First-principles data

Crystal, Space group, System, observed, Theory, Remark, Result
FeCo2Ni, No. 123, (100) plane strained biaxially by +0.5%, -, PBEsol, -, average DOS within approximately ±0.2 eV of the Fermi level 0.906 states/eV per atom; ⟨v_F⟩ 3.057 10⁵ m/s; spin polarization near E_F -59.51 %; maximum atom-resolved spin moment 2.592 Bohr magnetons; strain energy E_s 0.293 meV atom⁻¹; mean biaxial stress (tension positive) 1.129 GPa
Ta2W3VC6, No. 8, -, -, PBEsol, -, volume 10.5 Å^3/atom
LaBiAl2O6, No. 121, uniaxial strain ∥ [100]: +0.75%, -, PET-OMat-S (machine-learned potential), -, volume 11.1 Å^3/atom
ScIn2GaN4, No. 156, -, -, PET-MAD-S 1.6 (machine-learned potential), without LO-TO splitting, highest-frequency Γ mode without LO–TO splitting 667 cm⁻¹
ordered InSe0.5S0.5, No. 160, -, -, PBE+D3(BJ), -, bulk modulus K 29 GPa
Al3Ti2, No. 166, -, -, PBE, -, lowest Γ-point phonon frequency excluding acoustic modes (imaginary reported as negative) 87.68 cm⁻¹
Au2AgIn, Amm2, -, -, r2SCAN, -, volume 18.4 Å^3/atom
ilmenite-type lithium metaniobate, No. 148, pressurized to 12 GPa, "LiNbO3 (R-3) at ambient pressure: highest zone-centre phonon 738 cm⁻¹ (powder, Raman scattering)", PBEsol, without LO-TO splitting, highest-frequency Γ mode without LO–TO splitting 800 cm⁻¹
Co2AgCu2, No. 12, uniaxial strain ∥ [001]: +2%, -, PBEsol, -, net magnetization 0.65 μB/atom
ScGa2AlN4, P-42m, at 12 GPa, -, GW (G0W0@PBE), -, calculated band gap 4.08 eV
HfTiCo3GeSi3, No. 6, [010]–[001] shear strain: +2.25%, -, MACE-MPA-0 (machine-learned potential), doubtful: it relaxed to a cell whose proportions differ from the given one's by over 8%, strain energy E_s 1.455 meV atom⁻¹; shear stress τ 1.513 GPa
Co3Al4, C2/m, -, -, PBEsol, -, crystal density 5.441 g/cc; average nearest-neighbor distance 2.395 Å; cell length a 10.40 Å; lattice parameter b 2.754 Å; c-axis lattice parameter 6.356 Å; β (conventional cell) 107.3 degrees
LiPSe2, No. 9, -, -, PBEsol, without LO-TO splitting, highest-frequency Γ mode without LO–TO splitting 384 cm⁻¹
HfZrTi2Nb2N6, No. 156, (0001) plane strained biaxially by +1.2%, -, PBEsol, -, volume 10.6 Å^3/atom
copper indium selenide (CuInSe2), No. 115, (001) plane strained biaxially by +2%, -, PET-OMat-S (machine-learned potential), -, lowest Γ-point phonon frequency excluding acoustic modes (imaginary reported as negative) 50.75 cm⁻¹
Mg2Cd2SeTe3, No. 38, -, -, PET-MAD-S 1.6 (machine-learned potential), -, volume 32.6 Å^3/atom
body-centered cubic aluminium, -, -, Al (Fm-3m): volume 16.41 Å³/atom (diffraction), PBEsol, -, volume 16.6 Å^3/atom
Cu2PbO2, No. 15, -, "band gap 1.7 eV (powder, optical measurement)", PBE, -, calculated E_g (direct) 0.745 eV
Fe7Co5Ni2, Cmmm, -, -, MEAM (force field), -, bulk modulus K 203 GPa
Ga5AlP6, R3, -, -, r2SCAN+rVV10, -, directionally averaged hole effective mass (harmonic mean) 0.308 m0
cubic perovskite BaNbO3, -, -, a = 4.039 Å (diffraction), PBEsol, -, crystal density 6.793 g/cc; average nearest-neighbor distance 2.210 Å; cell length a 4.082 Å; average Ba-site bond length (12 nearest neighbors) 2.886 Å
CoGe3, P42/mnm, -, -, PBE, -, volume 17.4 Å^3/atom
lithium hexafluorostannate (Li2SnF6), No. 162, -, -, PW91, -, average electron effective mass 0.83 m0
rutile tin(IV) oxide, -, "biaxially strained by +3% in the (001) plane, cell otherwise fixed", -, rigid-ion Morse (force field), -, strain energy E_s 29.99 meV atom⁻¹; mean biaxial stress (tension positive) 12.37 GPa
MnCr2TiO6, No. 146, -, -, PBEsol, -, net magnetization 0.10 μB/atom
SnSiO4, F-43m, -, -, LDA, doubtful, directionally averaged hole effective mass (harmonic mean) 1.963 m0
Mg2Cd2Zn3Te7, No. 160, -, -, PBE, -, directionally averaged hole effective mass (harmonic mean) 0.254 m0
Ca3Mn2O8, No. 166, -, -, PBEsol, -, directionally averaged hole effective mass (harmonic mean) 1.917 m0; maximum atom-resolved spin moment 1.577 Bohr magnetons
BaLaSn2O6, No. 155, pressurized to 3 GPa, -, BLYP, -, average DOS within approximately ±0.2 eV of the Fermi level 0.106 states/eV per atom
Au4Ni2Pd3Sb3, No. 156, -, -, PBE, -, calculated band gap 0.00 eV
GeSi2N4, No. 160, (11-20) plane strained biaxially by +1.2%, -, GFN1-xTB (tight binding), -, strain energy E_s 4.022 meV atom⁻¹; mean biaxial stress (tension positive) 5.597 GPa
MnSiCO, No. 8, -, -, PBE, -, average electron effective mass 1.67 m0